DFT results

triniobium octabromide (Nb$_3$Br$_8$) in R-3m, No. 166 was studied in PBE0, where its calculated E$_g$ equals 1.91 eV. In experiments on it, the optical gap is 0.37 eV (layer-dimerized low-temperature phase, single crystal, FTIR transmission spectroscopy).
BaMgF4 in Cmc21 was studied in LAK, where its formation energy equals -4.12 eV per atom.